Compound	Symmetry	System	experiment	Method	Result
β-acetonitrile (C$_2$H$_3$N)	-	at 2 GPa	C2H3N (Cmc21) at ambient pressure: volume 10.74 Å³/atom (206 K, diffraction)	rVV10	average volume per atom 8.5 Å3/atom
Mo$_3$Se$_3$S$_2$Te	#8	-	-	r2SCAN+D3(BJ)	density 6.502 g/cm3; mean nearest-neighbor separation 2.480 Å; unit-cell parameter a 5.709 Å; unit-cell edge length b 9.891 Å; unit cell dimension c 6.777 Å; lattice parameter β (conventional cell) 107.0 °
CrTi3C2N2	P3m1	-	-	MACE-MPA-0 (machine-learned potential)	average volume per atom 9.7 Å3/atom
BaAu$_2$Si (barium gold silicide)	#160	-	-	r2SCAN	density 9.222 g/cm3; mean nearest-neighbor separation 2.842 Å; unit-cell parameter a 4.465 Å; unit cell dimension c 17.50 Å; mean bond length between the Au site and its 6 nearest neighbours 2.741 Å
Ti$_3$ZrIn$_2$C$_2$ (titanium zirconium indium carbide)	#164	-	-	r2SCAN	average volume per atom 15.9 Å3/atom
Ti$_2$Fe$_2$Ir$_2$AlGa	#115	-	-	HSE06	calculated minimum direct energy gap 1.540 eV
Cd$_3$Zn$_5$S$_4$Se$_4$	#156	at 6 GPa	-	HSE06	unit-cell parameter a 3.918 Å; unit cell dimension c 26.12 Å; density 5.299 g/cm3; mean nearest-neighbor separation 2.381 Å; shortest Zn–neighbor distance in the first coordination shell 2.281 Å; largest Zn–ligand distance in the first coordination shell 2.405 Å
intermetallic Ni$_2$CoCuIn$_8$	#89	-	-	PET-OMat-S (machine-learned potential)	E$_{form}$ -0.05 eV atom⁻¹
ZnCN2	P63/mmc	-	-	r2SCAN	E$_{form}$ -0.11 eV atom⁻¹
NbWMoSe$_6$ (niobium tungsten molybdenum selenide)	#8	-	-	r2SCAN+D3(BJ)	N(E) within ~0.2 eV of E$_F$ 0.391 states/eV per atom
Ti$_2$VTe$_4$ (titanium vanadium telluride)	#2	(001) in-plane biaxial strain of +0.8%	-	PBEsol	largest Ti–ligand distance in the first coordination shell 2.908 Å; ε$_⊥$ (normal to the (001) plane) -0.759 %
intermetallic TaW$_2$Mo$_3$	#139	-	-	PET-MAD-S 1.6 (machine-learned potential)	bulk modulus B$_0$ 211 GPa